DFT results

With DFT (r2SCAN), we obtain for trigonal NaVMoO6 (sodium vanadium molybdenum oxide) [#143] an electronic contribution to the dielectric constant of 4.33, a frequency of the softest optical mode at the Brillouin-zone center of 157 cm^-1, a top of the phonon spectrum at Γ with the LO–TO correction applied of 899 cm^-1, a lowest polar phonon frequency of 157 cm^-1 and a static birefringence of 3.08.
With DFT (r2SCAN), we obtain for stibioclaudetite (SbAsO3) an electronic contribution to the dielectric constant of 4.22.
Calculations on orthorhombic Cs2GeO3 [#63] with DFT (r2SCAN) yield an electronic contribution to the dielectric constant of 2.89, a frequency of the softest optical mode at the Brillouin-zone center of 55 cm^-1 and a top of the phonon spectrum at Γ with the LO–TO correction applied of 842 cm^-1.
With DFT (r2SCAN), we obtain for rhombohedral CaSnO3 (calcium tin oxide) [#161] an electronic contribution to the dielectric constant of 3.90, a frequency of the softest optical mode at the Brillouin-zone center of 167 cm^-1, a top of the phonon spectrum at Γ with the LO–TO correction applied of 736 cm^-1, a lowest polar phonon frequency of 167 cm^-1 and a static birefringence of 0.88.
With DFT (r2SCAN), we obtain for LiBi2SbO6 [P21/c] an electronic contribution to the dielectric constant of 5.38, a lowest optical phonon frequency of -19 cm^-1 and a top of the phonon spectrum at Γ with the LO–TO correction applied of 657 cm^-1.
With DFT (r2SCAN), we obtain for chalcopyrite ZnSiAs2 [I-42d] an electronic contribution to the dielectric constant of 10.95. In the lab, it shows an electronic permittivity of 10.308 (in the basal plane).
With DFT (r2SCAN), we obtain for tetragonal Sr2TiO4 (strontium titanium oxide) [#123] an electronic contribution to the dielectric constant of 4.62, a frequency of the softest optical mode at the Brillouin-zone center of 70 cm^-1, a top of the phonon spectrum at Γ with the LO–TO correction applied of 737 cm^-1 and a mean wavenumber of the polar vibrational modes of 125 cm^-1. In experiments on Sr2TiO4 (I4/mmm), the electronic permittivity is 4.5 (powder, infrared reflectivity fit).
With DFT (r2SCAN), we obtain for K2NiTe2 [Immm] an electronic contribution to the dielectric constant of 6.76.
Calculations on tetragonal CsH3 (cesium hydride) [#123] with hybrid DFT (HSE06) yield an electronic contribution to the dielectric constant of 3.25, a frequency of the softest optical mode at the Brillouin-zone center of -365 cm^-1 and a top of the phonon spectrum at Γ with the LO–TO correction applied of 3639 cm^-1.
With DFT (r2SCAN), we obtain for Sr2RhTaO6 [P21/c] an electronic contribution to the dielectric constant of 5.69, a lowest optical phonon frequency of 73 cm^-1, a top of the phonon spectrum at Γ with the LO–TO correction applied of 840 cm^-1, a maximum principal refractive index n_max of 2.39 and a maximum principal-axis Born charge Z* for Ta of 8.17 e.
Calculations on delafossite CuAlO2 [#166] with DFT (r2SCAN) yield an electronic contribution to the dielectric constant of 5.25, a frequency of the softest optical mode at the Brillouin-zone center of 158 cm^-1 and a top of the phonon spectrum at Γ with the LO–TO correction applied of 881 cm^-1. In the lab, CuAlO2 (R-3m) shows an electronic permittivity of 3.6 (single crystal, along c, refractive index from interference fringes).
With DFT (r2SCAN), we obtain for monoclinic RuAsP [#10] an electronic contribution to the dielectric constant of 18.46.
With DFT (r2SCAN), we obtain for rhombohedral GeI3F [#160] an electronic contribution to the dielectric constant of 3.64.
With DFT (r2SCAN), we obtain for trigonal KBe2F5 (potassium beryllium fluoride) [#150] an electronic contribution to the dielectric constant of 1.85.
With DFT (r2SCAN), we obtain for tetragonal LuIn7P8S32 [#82] an electronic contribution to the dielectric constant of 5.28.
With DFT (r2SCAN), we obtain for monoclinic LaBr3(ClO2)2 [#10] an electronic contribution to the dielectric constant of 4.55.
With DFT (r2SCAN), we obtain for rhombohedral KSbSe2 [#166] an electronic contribution to the dielectric constant of 9.29, a frequency of the softest optical mode at the Brillouin-zone center of 40 cm^-1 and a top of the phonon spectrum at Γ with the LO–TO correction applied of 201 cm^-1.
With DFT (r2SCAN), we obtain for cubic Sr2Si an electronic contribution to the dielectric constant of 9.34, a frequency of the softest optical mode at the Brillouin-zone center of 121 cm^-1 and a top of the phonon spectrum at Γ with the LO–TO correction applied of 245 cm^-1.
With DFT (r2SCAN), we obtain for monoclinic BeP2O6 [#12] an electronic contribution to the dielectric constant of 2.03.
Calculations on NaLiF2 [P3m1] with DFT (r2SCAN) yield an electronic contribution to the dielectric constant of 1.81.
With DFT (r2SCAN), we obtain for tetragonal NaB5C [#139] an electronic contribution to the dielectric constant of 5.69, a frequency of the softest optical mode at the Brillouin-zone center of 136 cm^-1 and a top of the phonon spectrum at Γ with the LO–TO correction applied of 1361 cm^-1.
With DFT (r2SCAN), we obtain for Li2LaSiN3 [C2/m] an electronic contribution to the dielectric constant of 4.97, a frequency of the softest optical mode at the Brillouin-zone center of -106 cm^-1 and a top of the phonon spectrum at Γ with the LO–TO correction applied of 958 cm^-1.
With hybrid DFT (HSE06), we obtain for tetragonal BaC2 [I4/mmm] an electronic contribution to the dielectric constant of 3.23, a frequency of the softest optical mode at the Brillouin-zone center of 156 cm^-1 and a top of the phonon spectrum at Γ with the LO–TO correction applied of 1923 cm^-1.
Calculations on orthorhombic Na3PS4 [#31] with DFT (r2SCAN) yield an electronic contribution to the dielectric constant of 3.18.